Compound & Symmetry & System & experiment & Functional & Remark & Result \\
\hline
rhombohedral Ca₂NCl (calcium nitride chloride) & R3̄m & - & - & DFT (r2SCAN) & - & cell volume per atom 18.9 A^3/atom \\
Cu2GaAlS4 & I-4 & pair: Al Ga & - & a learned potential, in random cells that it relaxed and DFT didn't & - & chemical ordering energy from an ML potential on its own optimized structures, without DFT reoptimization -1 meV/atom \\
spinel manganese thiochromite & Fd3̄m & - & - & hybrid DFT (HSE06) & - & theoretical E_g (direct) 2.58 eV \\
rhombohedral Th₂Fe₁₇ & R3̄m & - & - & r2SCAN+DMFT at 600 K with a fixed double counting, paramagnetic, from the conductivity under 0.5 eV & - & DMFT plasma frequency from the optical conductivity below 0.5 eV 4.67 eV \\
monoclinic La₆Ga₁₁NbO₂₈ & C2 & - & - & DFT (r2SCAN) & without LO-TO splitting & highest-frequency Γ mode without LO–TO splitting 762 cm^-1 \\
LuRhO3 & Pnma & - & formation enthalpy -1180 kJ/mol (at 298 K, by a solid-electrolyte electrochemical cell) & hybrid DFT (HSE06) & - & ΔH_f -2.32 eV atom⁻¹ \\
monoclinic In₂ZrSe₃ & P2₁/m & - & - & DFT (r2SCAN) & - & shear modulus 9 GPa; elastic modulus (E) 22 GPa \\
hexagonal BaSn₃ & P6₃/mmc & - & - & DFT (r2SCAN) & - & Fermi-surface variation of the superconducting energy gap Δ calculated with r2SCAN 51 %; intrinsic coherence length ξ_0 from r²SCAN 267 nm; clean-limit London penetration depth 50 nm; r2SCAN product λ⟨ω²⟩ of EPC constant and mean square phonon frequency 58 meV²; ω_log (r2SCAN) 7.1 meV \\